{"compound": "monoclinic Nb₂TiSe₆", "space_group": "C2/m, monoclinic", "method": "r2SCAN+D3(BJ)", "calculated density [g/cm^3]": 5.823, "average nearest-neighbor distance [Å]": 2.567, "a [Å]": 16.17, "b-axis lattice constant [Å]": 3.493, "lattice parameter c [Å]": 7.553, "lattice angle β of the conventional cell [degrees]": 109.0}
{"compound": "IrCr2SbO8", "space_group": "Cmmm", "system": "-1.5% uniaxial strain along [001]", "method": "CHGNet 0.3.0 (machine-learned potential)", "volume per atom [Å^3/atom]": 11.0}
{"compound": "orthorhombic Y₂BiTe", "space_group": "Imma, orthorhombic", "method": "SevenNet-0 (machine-learned potential)", "modulus of rigidity (Hill average) [GPa]": 14.43, "polycrystalline Young's modulus (Hill) [GPa]": 39.85, "maximum phonon frequency at Γ (simulation cell) [1/cm]": 135.0, "ΔE relative to the R-3m configuration [meV/atom]": 12.74, "Poisson's ratio (Hill)": 0.381, "isotropic aggregate V_P [km s⁻¹]": 3.282}
{"compound": "tetragonal YPd₂Sn₂", "space_group": "I4/mmm, tetragonal", "system": "fixed YPd₂Ge₂ cell", "method": "DFT-HSE06", "computed band gap E_g [eV]": 0.00}
{"compound": "tetragonal NbW₅Mo₂", "space_group": "P4₂/mmc, tetragonal", "method": "DFT-r2SCAN", "formation energy from the elements [eV per atom]": -0.03}
{"compound": "Ag4Au5Zn", "space_group": "P2/m", "method": "DFT-r2SCAN", "volume per atom [Å^3/atom]": 17.1}
{"compound": "Co7Ir", "space_group": "P4/mmm", "method": "DFT-HSE06", "remark": "doubtful: it includes the strain energy of another functional's geometry", "formation energy from the elements [eV per atom]": -0.14}
{"compound": "hexagonal Fr₂ZnCdAs₂", "space_group": "P-6m2, hexagonal", "method": "SG4", "volume per atom [Å^3/atom]": 32.9}
{"compound": "hexagonal Ga₂AlN₂Sb", "space_group": "P6₃mc, hexagonal", "system": "under an applied pressure of 1 GPa", "method": "HSE06+D3(BJ)", "computed band gap E_g [eV]": 0.00}
{"compound": "monoclinic PoSe₂", "space_group": "C2/m, monoclinic", "method": "r2SCAN+rVV10", "volume per atom [Å^3/atom]": 29.1}
{"compound": "rhombohedral Y₂IrPd₃", "space_group": "R-3m, rhombohedral", "system": "under an applied pressure of 4 GPa", "method": "DFT-r2SCAN", "a [Å]": 5.288, "lattice parameter c [Å]": 13.31, "calculated density [g/cm^3]": 10.65, "average nearest-neighbor distance [Å]": 2.805, "shortest center-to-vertex distance in the Ir coordination polyhedron [Å]": 2.693, "longest Ir–neighbour distance in the first coordination sphere [Å]": 2.693}
{"compound": "monoclinic Zn₄HgS₂Te₃", "space_group": "Cm, monoclinic", "method": "SCAN0", "computed band gap E_g [eV]": 2.31}
{"compound": "tetragonal Mg₃WAu₁₂", "space_group": "P4/mmm, tetragonal", "method": "DFT-HSE06", "density of states N(E) averaged over approximately E_F ± 0.4 eV [states/eV per atom]": 0.385}
{"compound": "MgCuZn2O4", "space_group": "I-42m", "system": "at 2 GPa", "method": "DFT-PBEsol", "density of states N(E) averaged over approximately E_F ± 0.2 eV [states/eV per atom]": 0.629, "spin polarization near the Fermi level [%]": -95.04, "largest on-site spin moment [μB]": 0.559}
{"compound": "triclinic V₃Se₄", "space_group": "P-1, triclinic", "system": "under uniaxial strain of +0.75% in the [001] direction", "method": "PET-OMat-S (machine-learned potential)", "volume per atom [Å^3/atom]": 18.1, "experimental value": "unstrained V3Se4 (C2/m): volume = 18.24 Å³/atom (diffraction)"}
{"compound": "monoclinic Rb₂Na₂Li₂SbP", "space_group": "Pm, monoclinic", "method": "DFT-PBEsol", "computed band gap E_g [eV]": 0.63}
{"compound": "triclinic In₃AlAs₄", "space_group": "P1, triclinic", "method": "HSE06@PBE", "computed band gap E_g [eV]": 0.74}
{"compound": "triclinic C₁₈H₁₈Br₂N₂O₂", "space_group": "P-1, triclinic", "method": "PET-MAD-S 1.6+D3(BJ) (machine-learned potential)", "remark": "without LO-TO splitting", "top zone-centre optical mode [1/cm]": 3430}
{"compound": "FeCo2Ni9", "space_group": "P4/mmm", "method": "optPBE-vdW", "volume per atom [Å^3/atom]": 11.0}
{"compound": "orthorhombic SbSeI", "space_group": "Pnma, orthorhombic", "system": "biaxially strained by +2.25% in the (001) plane, cell otherwise fixed", "method": "r2SCAN+D3(BJ)", "E_strained − E_unstrained [meV/atom]": 4.718, "mean in-plane stress (negative in compression) [GPa]": 1.020}
{"compound": "C6H7NO3", "space_group": "P21/m", "method": "r2SCAN+D3(BJ)", "computed band gap E_g [eV]": 3.46}
{"compound": "CrAlF6", "space_group": "Fm-3m", "system": "on the lattice of MoAlF6", "method": "DFT-r2SCAN", "computed band gap E_g [eV]": 2.57}
{"compound": "CI2Se4", "space_group": "Pna21", "system": "at 6 GPa", "method": "DFT (LDA)", "average electron effective mass [m_e]": 0.31}
{"compound": "hexagonal Sr₂Zn₃Al", "space_group": "P-6m2, hexagonal", "method": "PET-OMAD-S (machine-learned potential)", "modulus of rigidity (Hill average) [GPa]": 17.58, "polycrystalline Young's modulus (Hill) [GPa]": 45.39, "single-crystal elastic constant C11 [GPa]": 74.19, "single-crystal elastic constant C12 [GPa]": 31.30, "single-crystal elastic constant C13 [GPa]": 30.27, "single-crystal elastic constant C33 [GPa]": 32.12}